r²SCAN run on AgKBr₂ (space group P-3m1, No. 164), keeping the KAgCl₂ lattice finished: mean distance to the nearest neighbour = 2.886 Å, mean distance from the Br site to its 6 nearest neighbours = 2.953 Å
MEAM (force field) run on AlTi (space group P-6m2, No. 187), (0001)-plane biaxial strain: +3% finished: energy relative to the unstrained cell = 15.33 meV/atom, mean in-plane stress, positive in tension = 4.899 GPa
r²SCAN run on Mn2Zn2Ga2O7 (space group P63/mmc) finished: net magnetic moment = 0.77 μB/atom
PBE run on Ba2SrZr3O9 (space group P-3m1) finished: mean electron effective mass = 0.50 m_e
HSE06@PBE run on α-Si3N4 (space group P31c) finished: calculated band gap = 6.17 eV; vs expt.: optical gap = 5.6 eV (powder, diffuse reflectance edge)
PBEsol run on VO₂(R), ε_biax = +2% in the (001) plane, all other strains zero finished: mean distance to the nearest neighbour = 1.917 Å, shortest distance from O to its first shell of neighbours = 1.917 Å, longest distance from O to its first shell of neighbours = 1.968 Å
PET-OMat-S (machine-learned potential) run on Ca2TiFeO6 (space group P4/mmm) finished: elastic constant C44 = 85.80 GPa, Poisson's ratio (Hill average) = 0.254, longitudinal speed of sound in a polycrystal = 8.218 km/s, transverse speed of sound in a polycrystal = 4.721 km/s, elastic Debye temperature = 691.5 K
HSE06@PBE run on defect chalcopyrite CdGa2Te4 (space group I-4) finished: calculated band gap = 1.67 eV
r²SCAN run on Cd₄TeS₃ (space group P-43m, No. 215) finished: volume = 27.7 Å³/atom
PET-OMAD-S (machine-learned potential) run on WSnNa₂O₆ (space group R-3, No. 148), (0001)-plane biaxial strain: +1.5% finished: energy relative to the unstrained cell = 4.382 meV/atom, mean in-plane stress, positive in tension = 3.861 GPa
MACE-MPA-0 (machine-learned potential) run on Ru₂WZr₃Si₃ (space group Amm2, No. 38), (100)-plane biaxial strain: +1.5% finished: energy relative to the unstrained cell = 5.657 meV/atom, mean in-plane stress, positive in tension = 3.748 GPa
PBEsol run on Al5Ga3Te4Se4, sheet, +1.6% biaxial strain in its plane (remark: doubtful) finished: ionization energy = 5.37 eV